[r²SCAN] ordered Ga₀.₂₅Al₀.₇₅As (P3m1, No. 156), Pb atom occupying an Al lattice site (site 2 of 3), 1 in 12: a-axis length = 4.038 angstrom, cell parameter along the c axis = 13.28 angstrom, mean dopant-site bond length (CN = 4) = 2.726 angstrom, relative change in volume per atom = 2.624 %
[HSE06] IrNiCu₅ (Cm, No. 8): cell volume per atom = 12.1 A^3/atom
[LDA] SrPdAgSi₂ (100) surface (I-4m2, No. 119), 6.5 Å film: density of electronic states g(E) within roughly 0.2 eV on either side of the Fermi level = 0.631 states/eV per atom
[PBEsol] MgSc₂MnO₆ (R-3, No. 148): magnetic moment per atom = 0.30 μB per atom
[PBEsol] RuPd₂NiGe₂ (100) surface (P4₂/nmc, No. 137), 3.7 Å film: work function φ = 4.76 eV
[HISS] Ti₃Nb₂Ru₅ (110) surface (P2/m, No. 10), 5.6 Å film (remark: doubtful: it includes the strain energy of another functional's geometry): surface energy = 3.08 J/m^2
[HSE06] silver aluminium oxide (10-10) surface (P6₃/mmc, No. 194), 10.0 Å film: surface energy = 0.82 J/m^2
[PBEsol] W2Cr, (101) film, about 12 Å thick ({310} on the underlying cubic axes), with Mo for the outermost W: average nearest-neighbour interatomic distance = 2.533 angstrom, thickness between the outermost atoms = 10.32 angstrom, separation between a replacement atom and the closest atom in the rest of the thin film = 2.413 angstrom
[HSE06] PtAu₄Ag₄ (001) surface (I4/mmm, No. 139), 8.2 Å film: work function φ = 4.60 eV
[BEEF-vdW] SrP₃ (C2/m, No. 12), Sn atom occupying a P lattice site (site 2 of 4), 1 in 24 (remark: doubtful): energy of substitution = 0.78 eV
[PET-OMat-S (machine-learned potential)] Hf₂NbVN₄ (Cm, No. 8): E_form = -1.43 eV atom⁻¹
[PET-OMat-S (machine-learned potential)] ordered Mg₀.₅Zn₁.₅Ga (Immm, No. 71), Ca atom occupying a Mg lattice site, 1 in 6: energy of substitution = -1.00 eV
[vdW-DF3-opt2] In₆Al₂Sb₅PAs₂ (Imm2, No. 44) (remark: doubtful: it includes the strain energy of another functional's geometry): E_form = -0.13 eV atom⁻¹
[BLYP] IrPtSn₄ (101) surface (P4/mmm, No. 123), 11.1 Å film (remark: doubtful: it includes the strain energy of another functional's geometry): surface energy = 0.26 J/m^2
[r²SCAN] KCeSe4 (P4/nbm), (100) surface, 12.5 Å film: VBM depth below vacuum = 4.03 eV
[HSE06] Pd₄Ag₅Sn₃ (P3m1, No. 156), As atom occupying a Sn lattice site (next to 6 Ag and 6 Sn), 1 in 12: density of electronic states g(E) within roughly 0.4 eV on either side of the Fermi level = 0.277 states/eV per atom
[MACE-MPA-0 (machine-learned potential)] Cs2CuAuCl6 (I4/mmm): E_form = -1.24 eV atom⁻¹
[HSE06] CsH₂I (Pmmn, No. 59), Cl atom occupying an I lattice site, 1 in 8 (remark: doubtful: it includes the strain energy of another functional's geometry): energy of substitution = -0.59 eV
[r2SCAN+rVV10] SrPb₂O₂Cl₂ (C2/m, No. 12), atomically thin sheet, 1 layer: CBM effective mass = 0.52 m₀
[SevenNet-l3i5 (machine-learned potential)] YNi₄GaAl₂ (R-3m, No. 166): cell volume per atom = 14.5 A^3/atom
[HSE06] CuHf₂Bi₃ (P-4m2, No. 115), Zn atom occupying a Cu lattice site, 1 in 4 (remark: doubtful: it includes the strain energy of another functional's geometry): energy of substitution = -0.28 eV
[BEEF-vdW] PdNi₂Zn₃, thin film exposing the (110) face, about 8 Å thick, with Pt for the outermost Ni: work function φ = 4.83 eV
[PBEsol] Ni6Zn2N (P4/mmm), In substituting for Zn, 1 in 8: density of electronic states g(E) within roughly 0.4 eV on either side of the Fermi level = 0.745 states/eV per atom
[r2SCAN+rVV10] Na₂AgSbCl₆ (R3, No. 146), Mg atom occupying an Ag lattice site, 1 in 4 (remark: doubtful: it includes the strain energy of another functional's geometry): energy of substitution = -1.82 eV
[PBEsol] InAl3P2Sb2 (P3m1), neutral Al vacancy (next to 4 Sb), 32-atom cell (remark: doubtful: the moment doesn't fit the electron count, so bands are partly filled on this k-mesh): total magnetization of the cell = 0.597 Bohr magnetons, largest on-site spin moment = 0.042 Bohr magnetons
[HSE03] Ti₄CuAl₃ (R3m, No. 160): calculated bandgap = 0.00 eV
[PBEsol] TiAgCuAl₉ (P4mm, No. 99), Cd atom occupying an Al lattice site (next to 8 Al, 2 Cu and 2 Ti), 1 in 36: density of electronic states g(E) within roughly 0.4 eV on either side of the Fermi level = 0.396 states/eV per atom
[LDA] ordered Ba₀.₅Sr₀.₅ (10-10) surface (P-3m1, No. 164), 7.4 Å film (remark: doubtful): density of electronic states g(E) within roughly 0.2 eV on either side of the Fermi level = 2.046 states/eV per atom
[MACE-MPA-0 (machine-learned potential)] Mg₂Cd₂HgTe₅ (C2, No. 5), neutral Te antisite on the Cd site, 30-atom cell, from the pure elements: formation enthalpy = 2.01 eV
[PBEsol] In₂Ga₂AsSb₃ (P3m1, No. 156): E_form = -0.06 eV atom⁻¹
[PBEsol] KNbO3 (R-3): cell volume per atom = 15.0 A^3/atom [experiment: KNbO3 (P4mm): volume = 12.98 Å³/atom (diffraction)]
[r²SCAN] MnFe3Co (Cm), (010) surface, 3.9 Å film: density of electronic states g(E) within roughly 0.2 eV on either side of the Fermi level = 0.835 states/eV per atom, spin polarization ratio near the Fermi energy = -66.65 %, largest on-site spin moment = 3.885 Bohr magnetons